Relaxed structures from a DFT study of interstitial Pt in Sb2Se3 (Pnma)

They can include metastable forms and reference structures, such as a clean host or a free molecule. Learned potentials proposed many of the starting structures, and made any amorphous part.

A periodic cell (PtSb24Se36), relaxed in DD-RSH-CAM:
61
Lattice="0 0 -11.609 0 -11.9659 0 -12.0115 0 0" pbc="T T T"
Pt -12 -8.034 -11.607
Sb -4.247 -8.97 -11.193
Sb -4.268 -1.004 -11.177
Sb -4.315 -4.993 -11.129
Se -10.424 -1.123 -10.997
Se -10.091 -9.294 -10.874
Se -10.617 -4.933 -10.868
Se -6.602 -8.996 -10.144
Se -6.694 -4.986 -10.062
Se -6.616 -1.011 -10.099
Sb -11.569 -11.042 -9.743
Sb -11.732 -2.93 -9.63
Se -3.446 -10.964 -9.398
Se -3.507 -6.968 -9.376
Se -3.473 -2.99 -9.356
Sb -11.828 -6.758 -9.346
Se -9.563 -7.042 -8.066
Se -9.524 -11.052 -7.992
Se -9.579 -3.016 -8.019
Sb -5.585 -10.943 -7.811
Sb -5.633 -6.947 -7.781
Sb -5.615 -2.962 -7.807
Se -0.669 -8.998 -7.268
Se -0.672 -4.928 -7.262
Se -0.646 -0.98 -7.204
Se -4.471 -8.941 -6.425
Se -4.503 -4.963 -6.415
Se -4.464 -0.962 -6.424
Sb -10.282 -9.009 -6.298
Sb -10.313 -4.982 -6.194
Sb -10.253 -1.086 -6.24
Sb -1.751 -11.022 -5.428
Sb -1.787 -2.961 -5.353
Sb -1.77 -6.989 -5.324
Se -7.536 -11.013 -5.175
Se -7.58 -7.034 -5.169
Se -7.567 -3.042 -5.17
Se -11.401 -3.057 -4.373
Se -11.402 -11.057 -4.31
Se -11.408 -7.001 -4.309
Sb -6.407 -9.023 -3.825
Sb -6.452 -5.034 -3.79
Sb -6.409 -1.046 -3.792
Se -2.543 -4.944 -3.585
Se -2.485 -1.02 -3.561
Se -2.519 -8.956 -3.549
Sb -0.235 -9.21 -2.334
Se -8.521 -9.005 -2.213
Se -8.58 -5.006 -2.192
Se -8.549 -1.02 -2.236
Sb -0.338 -1.097 -1.996
Sb -0.484 -4.963 -1.894
Se -5.31 -10.988 -1.539
Se -5.415 -6.977 -1.45
Se -5.395 -2.998 -1.502
Se -1.388 -11.037 -0.723
Se -1.901 -6.734 -0.697
Se -1.603 -2.919 -0.583
Sb -7.691 -10.982 -0.473
Sb -7.77 -6.998 -0.403
Sb -7.741 -2.999 -0.425

A periodic cell (PtSb24Se36, charge -1, net moment 1 μB), relaxed in DD-RSH-CAM:
61
Lattice="0 0 -11.609 0 -11.9659 0 -12.0115 0 0" pbc="T T T"
Sb -4.299 -8.954 -11.192
Sb -4.299 -4.961 -11.19
Sb -4.099 -0.975 -11.229
Se -10.513 -1.014 -11.053
Se -10.52 -9.031 -10.941
Se -10.528 -4.97 -10.947
Se -6.65 -1.018 -10.183
Se -6.633 -8.985 -10.09
Se -6.64 -4.973 -10.092
Sb -11.737 -11.021 -9.626
Sb -11.727 -2.965 -9.608
Sb -11.68 -6.996 -9.513
Se -3.495 -10.988 -9.376
Se -3.504 -6.974 -9.392
Se -3.535 -2.957 -9.375
Se -9.493 -11.081 -8.168
Se -9.438 -6.995 -8.159
Se -9.493 -2.924 -8.168
Sb -5.624 -10.96 -7.791
Sb -5.639 -6.95 -7.813
Sb -5.651 -2.937 -7.775
Se -0.566 -9.014 -7.44
Se -0.566 -4.955 -7.433
Se -0.621 -0.998 -7.276
Se -4.488 -8.959 -6.46
Se -4.489 -4.935 -6.463
Sb -10.202 -9.096 -6.403
Sb -10.208 -4.933 -6.387
Se -4.476 -0.966 -6.415
Sb -10.257 -1.021 -6.263
Sb -1.669 -10.919 -5.319
Sb -1.876 -6.951 -5.334
Sb -1.668 -2.981 -5.317
Se -7.539 -11.008 -5.168
Se -7.524 -7.015 -5.241
Se -7.539 -3.03 -5.152
Se -11.327 -7.001 -4.797
Se -11.274 -10.933 -4.404
Se -11.274 -3.047 -4.393
Sb -6.383 -8.996 -3.862
Sb -6.361 -5.037 -3.867
Sb -6.384 -1.031 -3.78
Se -2.332 -8.885 -3.553
Se -2.324 -5.045 -3.554
Se -2.454 -0.975 -3.606
Pt -10.393 -6.943 -2.543
Se -8.544 -8.913 -2.269
Se -8.517 -5.054 -2.268
Se -8.513 -1.007 -2.192
Sb -0.423 -0.949 -1.757
Sb -0.097 -8.76 -1.749
Sb -0.089 -5.128 -1.737
Se -5.408 -10.952 -1.508
Se -5.391 -6.982 -1.462
Se -5.4 -3.004 -1.508
Se -1.674 -11.015 -0.527
Sb -7.803 -6.988 -0.45
Se -1.574 -6.939 -0.544
Se -1.694 -2.81 -0.509
Sb -7.718 -11.053 -0.35
Sb -7.716 -2.932 -0.325

A periodic cell (PtSb24Se36, charge -2), relaxed in DD-RSH-CAM:
61
Lattice="0 0 -11.609 0 -11.9659 0 -12.0115 0 0" pbc="T T T"
Sb -4.307 -4.871 -11.285
Sb -4.317 -1.079 -11.302
Se -10.303 -1.192 -11.169
Se -10.457 -8.993 -11.131
Se -10.307 -4.892 -11.114
Sb -3.805 -8.957 -10.96
Sb -0.028 -10.771 -10.063
Se -6.452 -8.974 -10.093
Se -6.607 -5.001 -10.108
Se -6.615 -0.981 -10.097
Sb -0.025 -7.21 -10.029
Sb -11.605 -3.02 -9.92
Se -3.494 -2.981 -9.413
Se -3.462 -11.031 -9.238
Pt -1.726 -8.992 -9.197
Se -3.462 -6.897 -9.24
Se -9.66 -10.918 -8.12
Se -9.644 -7.057 -8.11
Se -9.534 -2.993 -8.062
Sb -5.7 -10.906 -7.772
Sb -5.697 -6.964 -7.766
Sb -5.613 -2.955 -7.774
Se -0.705 -5.018 -7.244
Se -0.723 -0.927 -7.228
Se -0.68 -8.972 -6.887
Sb -10.12 -8.996 -6.374
Se -4.523 -8.931 -6.403
Sb -10.291 -5.04 -6.374
Se -4.483 -4.943 -6.424
Sb -10.295 -0.986 -6.381
Se -4.482 -0.958 -6.436
Sb -1.734 -2.969 -5.398
Sb -1.782 -11.01 -5.298
Sb -1.771 -6.885 -5.293
Se -7.535 -3.017 -5.168
Se -7.517 -11.019 -5.119
Se -7.53 -7.001 -5.111
Se -11.375 -2.983 -4.378
Se -11.447 -10.995 -4.193
Se -11.424 -6.93 -4.207
Sb -6.368 -9.008 -3.759
Sb -6.375 -5.005 -3.782
Sb -6.348 -1.034 -3.788
Se -2.575 -8.943 -3.505
Se -2.486 -4.888 -3.495
Se -2.494 -1.063 -3.495
Se -8.484 -8.98 -2.187
Sb -0.305 -8.952 -2.235
Se -8.507 -4.995 -2.209
Se -8.476 -1.003 -2.211
Sb -0.247 -4.89 -2.055
Sb -0.251 -1.054 -2.084
Se -5.326 -10.989 -1.534
Se -5.33 -6.957 -1.543
Se -5.363 -2.972 -1.428
Se -1.487 -11.002 -0.779
Se -1.488 -6.895 -0.754
Se -1.488 -2.975 -0.593
Sb -7.625 -10.98 -0.378
Sb -7.606 -7.033 -0.36
Sb -7.993 -3.026 -0.381

A periodic cell (PtSb24Se36, charge -3, net moment 1 μB), relaxed in DD-RSH-CAM:
61
Lattice="0 0 -11.609 0 -11.9659 0 -12.0115 0 0" pbc="T T T"
Sb -4.122 -9.038 -11.238
Se -10.396 -8.978 -11.128
Se -10.373 -4.955 -11.11
Sb -4.17 -5.034 -11.074
Se -10.402 -1.045 -11.105
Sb -4.24 -1.023 -11.081
Se -6.562 -8.931 -10.284
Se -6.626 -4.982 -10.233
Se -6.658 -1.062 -10.183
Sb -0.206 -10.533 -10.124
Sb -0.473 -7.575 -10.041
Sb -11.566 -3.023 -9.945
Se -3.504 -11.011 -9.415
Se -3.454 -7.049 -9.427
Se -3.442 -3.032 -9.342
Se -9.562 -10.978 -8.099
Pt -5.512 -8.37 -8.142
Se -9.534 -7.028 -8.077
Se -9.464 -2.995 -8.108
Sb -5.539 -2.978 -7.534
Sb -5.778 -10.921 -7.424
Sb -6.819 -6.293 -7.328
Se -0.64 -4.98 -7.223
Se -0.649 -1.017 -7.193
Se -0.575 -8.975 -7.12
Sb -10.104 -9.046 -6.352
Sb -10.215 -5.013 -6.391
Se -4.44 -4.974 -6.378
Sb -10.202 -0.986 -6.421
Se -4.284 -1.047 -6.315
Se -4.351 -9.134 -6.139
Sb -1.64 -10.998 -5.351
Sb -1.67 -6.923 -5.339
Sb -1.684 -2.985 -5.342
Se -7.413 -3 -5.15
Se -7.477 -11.017 -5.128
Se -7.577 -7.038 -4.917
Se -11.321 -6.952 -4.266
Se -11.292 -10.996 -4.243
Se -11.334 -3 -4.227
Sb -6.254 -9.084 -3.74
Sb -6.23 -1.085 -3.738
Sb -6.211 -4.899 -3.628
Se -2.389 -8.973 -3.549
Se -2.422 -4.982 -3.478
Se -2.409 -1.001 -3.493
Sb -0.111 -8.954 -2.254
Se -8.495 -4.98 -2.303
Se -8.473 -1 -2.304
Se -8.482 -9.041 -2.247
Sb -0.162 -1.057 -2.066
Sb -0.162 -4.907 -2.03
Se -5.332 -6.974 -1.571
Se -5.436 -3.018 -1.613
Se -5.355 -11.033 -1.482
Se -1.476 -10.889 -0.822
Se -1.496 -7.028 -0.821
Se -1.427 -2.976 -0.655
Sb -7.758 -11.109 -0.451
Sb -7.684 -6.976 -0.467
Sb -7.857 -3.051 -0.428

A periodic cell (PtSb24Se36, charge -4), relaxed in DD-RSH-CAM with forces of up to 0.11 eV/Å left:
61
Lattice="0 0 -11.609 0 -11.9659 0 -12.0115 0 0" pbc="T T T"
Se -10.341 -8.857 -11.156
Se -10.282 -5.128 -11.211
Sb -4.1 -8.996 -11.057
Sb -4.258 -5.15 -11.118
Se -10.432 -1.023 -11.143
Sb -3.766 -0.976 -10.966
Se -6.564 -9.031 -10.292
Se -6.525 -1.067 -10.287
Se -6.659 -4.979 -10.2
Sb -0.005 -11.159 -10.116
Sb -0.072 -2.758 -10.07
Sb -11.633 -6.945 -10.021
Se -3.571 -7.035 -9.365
Se -3.49 -3.079 -9.271
Se -3.64 -10.978 -9.193
Pt -1.71 -0.922 -9.247
Se -9.596 -11.004 -8.076
Se -9.549 -6.896 -8.081
Se -9.717 -2.875 -8.121
Sb -6.543 -10.352 -7.384
Sb -5.629 -2.988 -7.442
Se -0.687 -8.951 -7.271
Sb -6.237 -7.393 -7.301
Se -0.775 -4.865 -7.241
Se -0.712 -0.908 -6.914
Se -4.447 -9.004 -6.371
Sb -10.267 -8.934 -6.391
Se -4.46 -4.995 -6.365
Sb -10.346 -4.894 -6.404
Se -4.403 -1.079 -6.27
Sb -10.154 -0.991 -6.325
Sb -1.771 -6.856 -5.425
Sb -1.757 -10.788 -5.322
Sb -1.951 -2.903 -5.325
Se -7.579 -7.066 -5.052
Se -7.515 -3.068 -5.149
Se -7.593 -10.956 -4.999
Se -11.397 -6.909 -4.412
Se -11.402 -10.863 -4.248
Se -11.481 -2.944 -4.236
Sb -6.298 -1.116 -3.771
Sb -6.243 -5.004 -3.701
Sb -6.271 -9.029 -3.519
Se -2.449 -8.812 -3.478
Se -2.475 -4.996 -3.496
Se -2.517 -0.891 -3.502
Se -8.475 -5.036 -2.313
Se -8.497 -1.023 -2.281
Sb -0.194 -0.98 -2.298
Se -8.516 -8.978 -2.229
Sb -0.194 -8.819 -2.071
Sb -0.186 -4.966 -2.124
Se -5.347 -11.012 -1.659
Se -5.342 -3.047 -1.661
Se -5.353 -6.986 -1.549
Se -1.426 -10.85 -0.793
Se -1.447 -2.965 -0.828
Se -1.439 -6.889 -0.649
Sb -7.846 -6.951 -0.479
Sb -7.587 -11.11 -0.369
Sb -7.59 -2.969 -0.37

A periodic cell (PtSb24Se36, charge -2), relaxed in r2SCAN+rVV10 with forces of up to 0.10 eV/Å left:
61
Lattice="0 0 -11.609 0 -11.9659 0 -12.0115 0 0" pbc="T T T"
Sb -4.308 -4.874 -11.294
Sb -4.318 -1.088 -11.322
Se -10.295 -1.201 -11.168
Se -10.464 -8.998 -11.116
Se -10.297 -4.865 -11.118
Sb -3.796 -8.962 -10.957
Sb -0.066 -10.795 -10.077
Se -6.491 -8.972 -10.085
Se -6.617 -5.006 -10.093
Se -6.623 -0.971 -10.087
Sb -0.06 -7.188 -10.047
Sb -11.643 -3.014 -9.913
Se -3.475 -2.981 -9.403
Se -3.44 -11.029 -9.202
Pt -1.727 -8.989 -9.192
Se -3.45 -6.901 -9.203
Se -9.604 -10.932 -8.137
Se -9.587 -7.032 -8.126
Se -9.507 -2.992 -8.082
Sb -5.717 -10.913 -7.753
Sb -5.63 -2.956 -7.776
Sb -5.719 -6.962 -7.745
Se -0.705 -5.019 -7.236
Se -0.718 -0.926 -7.226
Se -0.672 -8.975 -6.882
Sb -10.08 -8.991 -6.41
Se -4.513 -8.931 -6.38
Sb -10.27 -5.035 -6.378
Se -4.479 -4.938 -6.412
Sb -10.27 -0.986 -6.389
Se -4.477 -0.962 -6.421
Sb -1.737 -2.969 -5.389
Sb -1.799 -11.02 -5.293
Sb -1.786 -6.881 -5.287
Se -7.549 -3.015 -5.189
Se -7.525 -11.029 -5.126
Se -7.538 -6.992 -5.113
Se -11.363 -2.98 -4.346
Se -11.436 -10.985 -4.181
Se -11.413 -6.935 -4.194
Sb -6.358 -9.009 -3.765
Sb -6.359 -4.998 -3.794
Sb -6.332 -1.037 -3.798
Se -2.584 -8.946 -3.485
Se -2.507 -4.887 -3.471
Se -2.513 -1.068 -3.468
Sb -0.273 -8.954 -2.26
Se -8.507 -8.977 -2.205
Se -8.529 -4.995 -2.245
Se -8.5 -0.999 -2.243
Sb -0.227 -4.887 -2.06
Sb -0.228 -1.059 -2.088
Se -5.32 -10.996 -1.557
Se -5.323 -6.952 -1.567
Se -5.324 -2.977 -1.431
Se -1.51 -11.016 -0.787
Se -1.512 -6.887 -0.762
Se -1.489 -2.978 -0.579
Sb -7.629 -10.978 -0.377
Sb -7.607 -7.039 -0.357
Sb -8.065 -3.034 -0.392

A periodic cell (PtSb24Se36, charge -4), relaxed in r2SCAN+rVV10:
61
Lattice="0 0 -11.609 0 -11.9659 0 -12.0115 0 0" pbc="T T T"
Se -10.341 -8.856 -11.155
Se -10.285 -5.114 -11.21
Sb -4.242 -5.159 -11.125
Se -10.44 -1.021 -11.115
Sb -4.085 -9.005 -11.035
Sb -3.74 -0.979 -10.956
Se -6.571 -9.017 -10.293
Se -6.568 -1.05 -10.267
Se -6.647 -4.965 -10.18
Sb -0.053 -11.15 -10.108
Sb -0.088 -2.794 -10.083
Sb -11.683 -6.942 -10.05
Se -3.536 -7.026 -9.354
Se -3.489 -3.062 -9.229
Pt -1.707 -0.956 -9.239
Se -3.646 -10.98 -9.147
Se -9.568 -10.999 -8.117
Se -9.542 -6.908 -8.11
Se -9.649 -2.911 -8.147
Sb -6.534 -10.369 -7.39
Sb -5.679 -2.969 -7.431
Se -0.696 -8.959 -7.283
Sb -6.299 -7.421 -7.311
Se -0.754 -4.868 -7.245
Se -0.688 -0.927 -6.928
Sb -10.261 -8.953 -6.405
Se -4.441 -8.988 -6.37
Se -4.465 -4.974 -6.371
Sb -10.301 -4.917 -6.417
Sb -10.107 -1.01 -6.368
Se -4.415 -1.059 -6.264
Sb -1.778 -6.845 -5.421
Sb -1.772 -10.783 -5.331
Sb -1.987 -2.905 -5.336
Se -7.527 -3.066 -5.142
Se -7.61 -10.936 -4.991
Se -7.612 -7.042 -5.046
Se -11.39 -6.92 -4.388
Se -11.39 -10.877 -4.243
Se -11.465 -2.94 -4.219
Sb -6.295 -1.108 -3.752
Sb -6.216 -5.001 -3.711
Sb -6.25 -9.032 -3.509
Se -2.449 -8.829 -3.476
Se -2.474 -4.993 -3.481
Se -2.521 -0.902 -3.484
Se -8.479 -5.023 -2.332
Se -8.523 -1.009 -2.281
Sb -0.156 -0.996 -2.336
Se -8.523 -8.959 -2.241
Sb -0.165 -8.839 -2.073
Sb -0.141 -4.974 -2.135
Se -5.354 -11.004 -1.666
Se -5.34 -3.021 -1.677
Se -5.323 -6.968 -1.543
Se -1.452 -10.841 -0.796
Se -1.455 -2.995 -0.831
Se -1.448 -6.895 -0.663
Sb -7.871 -6.933 -0.472
Sb -7.606 -2.958 -0.355
Sb -7.616 -11.093 -0.347

A periodic cell (PtSb24Se36, charge -2), relaxed in DD-RSH-CAM:
61
Lattice="0 0 -11.609 0 -11.9659 0 -12.0115 0 0" pbc="T T T"
Sb -4.405 -8.922 -11.249
Sb -4.387 -4.974 -11.231
Sb -4.018 -0.963 -11.229
Se -10.524 -1.014 -11.017
Se -10.524 -9.059 -10.855
Se -10.524 -4.952 -10.83
Se -6.649 -1.017 -10.181
Se -6.681 -8.998 -10.066
Se -6.685 -4.965 -10.075
Sb -11.763 -11.064 -9.554
Sb -11.761 -2.935 -9.525
Se -3.505 -10.96 -9.4
Sb -11.707 -7.003 -9.374
Se -3.528 -6.974 -9.422
Se -3.536 -2.986 -9.398
Se -9.525 -11.067 -8.114
Se -9.437 -7.011 -8.104
Se -9.517 -2.925 -8.114
Sb -5.637 -10.949 -7.827
Sb -5.644 -6.947 -7.85
Sb -5.663 -2.954 -7.821
Se -0.587 -9.025 -7.402
Se -0.565 -4.96 -7.416
Se -0.637 -1.005 -7.231
Se -4.482 -8.954 -6.498
Se -4.495 -4.936 -6.49
Se -4.477 -0.971 -6.441
Sb -10.241 -9.069 -6.316
Sb -10.23 -4.944 -6.311
Sb -10.277 -1.019 -6.211
Se -7.529 -11.011 -5.185
Sb -1.72 -10.914 -5.235
Se -7.488 -7.024 -5.206
Sb -1.891 -6.958 -5.235
Se -7.53 -3.031 -5.173
Sb -1.716 -3.002 -5.229
Se -11.332 -6.983 -4.722
Se -11.307 -10.937 -4.365
Se -11.289 -3.062 -4.381
Sb -6.315 -8.99 -3.843
Sb -6.311 -5.048 -3.837
Sb -6.398 -1.033 -3.836
Se -2.368 -8.898 -3.499
Se -2.351 -5.037 -3.489
Se -2.477 -0.996 -3.547
Se -8.55 -9.057 -2.369
Pt -10.285 -6.962 -2.412
Se -8.549 -4.923 -2.372
Se -8.517 -1.008 -2.196
Sb -0.406 -0.969 -1.689
Sb -11.987 -8.744 -1.581
Se -5.404 -10.954 -1.501
Se -5.559 -6.98 -1.516
Sb -11.983 -5.183 -1.546
Se -5.396 -3.008 -1.512
Sb -8.207 -6.997 -0.649
Se -1.704 -11.063 -0.495
Se -1.554 -6.962 -0.478
Se -1.708 -2.797 -0.441
Sb -7.705 -11.083 -0.324
Sb -7.695 -2.909 -0.308

A periodic cell (PtSb24Se36, charge -2), relaxed in r2SCAN+rVV10 with forces of up to 0.10 eV/Å left:
61
Lattice="0 0 -11.609 0 -11.9659 0 -12.0115 0 0" pbc="T T T"
Sb -4.396 -8.932 -11.235
Sb -4.377 -4.982 -11.217
Sb -4.01 -0.963 -11.216
Se -10.52 -1.012 -11.021
Se -10.508 -9.075 -10.851
Se -10.507 -4.937 -10.824
Se -6.674 -1.022 -10.175
Se -6.692 -8.987 -10.051
Se -6.694 -4.966 -10.061
Sb -11.79 -11.063 -9.548
Sb -11.783 -2.932 -9.52
Se -3.491 -10.958 -9.366
Sb -11.722 -7.002 -9.394
Se -3.514 -6.982 -9.397
Se -3.532 -2.989 -9.369
Se -9.502 -11.075 -8.134
Se -9.428 -7.012 -8.116
Se -9.495 -2.914 -8.133
Sb -5.668 -10.953 -7.821
Sb -5.664 -6.943 -7.832
Sb -5.695 -2.949 -7.811
Se -0.604 -9.018 -7.404
Se -0.579 -4.969 -7.414
Se -0.654 -1.009 -7.234
Se -4.473 -8.96 -6.495
Se -4.49 -4.926 -6.479
Se -4.469 -0.967 -6.434
Sb -10.227 -9.079 -6.327
Sb -10.212 -4.933 -6.321
Sb -10.269 -1.016 -6.215
Se -7.529 -11.011 -5.198
Sb -1.733 -10.914 -5.233
Se -7.497 -7.02 -5.204
Sb -1.911 -6.962 -5.223
Se -7.528 -3.031 -5.186
Sb -1.731 -3.008 -5.222
Se -11.325 -6.983 -4.732
Se -11.306 -10.941 -4.353
Se -11.288 -3.059 -4.37
Sb -6.274 -8.99 -3.858
Sb -6.27 -5.043 -3.846
Sb -6.372 -1.032 -3.85
Se -2.401 -8.906 -3.474
Se -2.38 -5.038 -3.464
Se -2.498 -0.997 -3.53
Se -8.55 -9.061 -2.398
Pt -10.291 -6.964 -2.415
Se -8.555 -4.916 -2.403
Se -8.527 -1.002 -2.214
Sb -0.382 -0.97 -1.69
Sb -11.981 -8.765 -1.592
Sb -11.97 -5.157 -1.56
Se -5.392 -10.962 -1.512
Se -5.526 -6.985 -1.54
Se -5.383 -3 -1.516
Sb -8.211 -6.994 -0.651
Se -1.703 -11.063 -0.494
Se -1.55 -6.954 -0.483
Se -1.712 -2.795 -0.438
Sb -7.714 -11.07 -0.333
Sb -7.711 -2.921 -0.325

A periodic cell (PtSb24Se36, charge +3, atomic moments summing to 0.7 μB), relaxed in r2SCAN+rVV10:
61
Lattice="0 0 -11.609 0 -11.9659 0 -12.0115 0 0" pbc="T T T"
Sb -4.27 -4.937 -11.188
Sb -4.213 -1.042 -11.158
Se -10.532 -5.104 -11.036
Se -10.469 -1.073 -11.044
Se -10.425 -9.055 -10.939
Sb -4.222 -8.965 -10.387
Se -6.627 -5.015 -10.113
Se -6.597 -0.94 -10.13
Se -6.703 -8.958 -9.934
Sb -11.699 -3.062 -9.799
Sb -11.671 -11.019 -9.671
Sb -11.647 -7.069 -9.576
Se -3.459 -3.001 -9.359
Se -3.392 -11.039 -9.11
Se -3.408 -6.9 -9.111
Se -9.568 -3.022 -8.101
Se -9.52 -11.047 -8.049
Se -9.509 -6.983 -8.021
Sb -5.688 -2.97 -7.847
Sb -5.744 -10.961 -7.591
Sb -5.754 -6.931 -7.605
Se -0.627 -9.008 -7.33
Se -0.68 -5.006 -7.26
Se -0.704 -1.053 -7.243
Se -4.491 -4.9 -6.422
Se -4.477 -1.015 -6.413
Se -4.522 -8.926 -6.324
Sb -10.271 -4.992 -6.271
Sb -10.262 -1.042 -6.328
Sb -10.302 -9.017 -6.222
Sb -1.736 -6.918 -5.469
Sb -1.721 -11.104 -5.44
Sb -1.798 -3.001 -5.315
Se -7.542 -11.063 -5.194
Se -7.57 -6.974 -5.196
Se -7.604 -3.014 -5.192
Se -11.383 -11.019 -4.318
Se -11.395 -6.997 -4.34
Se -11.463 -3.089 -4.147
Sb -6.379 -4.983 -3.865
Sb -6.322 -1.067 -3.911
Sb -6.37 -8.988 -3.843
Se -2.635 -5.042 -3.602
Se -2.551 -0.99 -3.565
Se -2.469 -8.992 -3.518
Se -8.559 -8.969 -2.294
Se -8.506 -4.956 -2.219
Se -8.413 -0.939 -2.196
Sb -0.177 -9 -2.084
Sb -0.465 -4.977 -2.15
Sb -0.378 -0.986 -2.026
Se -5.302 -6.963 -1.653
Se -5.16 -10.874 -1.644
Se -5.287 -2.983 -1.401
Pt -3.53 -8.94 -1.207
Se -1.536 -10.849 -0.664
Se -1.682 -7.258 -0.656
Se -1.542 -2.975 -0.673
Sb -7.606 -10.884 -0.502
Sb -7.706 -6.962 -0.539
Sb -7.712 -2.938 -0.351

A periodic cell (PtSb24Se36, charge -1, atomic moments summing to 0.6 μB), relaxed in r2SCAN+rVV10:
61
Lattice="0 0 -11.609 0 -11.9659 0 -12.0115 0 0" pbc="T T T"
Sb -4.288 -1.056 -11.272
Sb -4.289 -4.904 -11.248
Se -10.442 -9.018 -11.067
Sb -4.203 -8.97 -11.15
Se -10.334 -4.928 -11.091
Se -10.313 -1.192 -11.109
Se -6.642 -8.972 -10.138
Se -6.62 -5.002 -10.092
Se -6.63 -0.986 -10.094
Sb -11.947 -10.843 -9.874
Sb -11.935 -7.179 -9.861
Sb -11.616 -3.04 -9.847
Se -3.481 -2.982 -9.394
Se -3.482 -10.905 -9.312
Se -3.461 -7.041 -9.312
Pt -1.619 -9.009 -9.057
Se -9.655 -10.91 -8.078
Se -9.644 -7.066 -8.075
Se -9.531 -3.012 -8.025
Sb -5.652 -2.956 -7.824
Sb -5.69 -10.918 -7.735
Sb -5.668 -6.962 -7.735
Se -0.746 -5.022 -7.205
Se -0.749 -0.94 -7.218
Se -0.686 -8.952 -6.802
Se -4.482 -8.942 -6.364
Se -4.473 -4.948 -6.436
Se -4.472 -0.953 -6.45
Sb -10.108 -9.004 -6.286
Sb -10.33 -5.034 -6.302
Sb -10.335 -1.005 -6.308
Sb -1.763 -2.968 -5.338
Sb -1.816 -11.025 -5.21
Se -7.531 -6.992 -5.153
Sb -1.822 -6.858 -5.193
Se -7.539 -3.021 -5.202
Se -7.528 -11.026 -5.15
Se -11.375 -2.99 -4.331
Se -11.428 -10.997 -4.171
Se -11.428 -6.941 -4.164
Sb -6.35 -9.005 -3.804
Sb -6.361 -4.99 -3.826
Sb -6.332 -1.054 -3.839
Se -2.589 -8.96 -3.428
Se -2.539 -4.872 -3.422
Se -2.539 -1.067 -3.422
Se -8.531 -4.971 -2.263
Se -8.493 -1.024 -2.264
Se -8.526 -8.979 -2.241
Sb -0.309 -8.958 -2.094
Sb -0.253 -4.934 -1.985
Sb -0.262 -1.027 -2.005
Se -5.351 -10.98 -1.525
Se -5.36 -6.971 -1.527
Se -5.337 -2.97 -1.433
Se -1.494 -10.99 -0.666
Se -1.501 -6.918 -0.668
Se -1.502 -2.974 -0.549
Sb -7.717 -10.99 -0.433
Sb -7.719 -6.999 -0.429
Sb -7.925 -3.012 -0.397
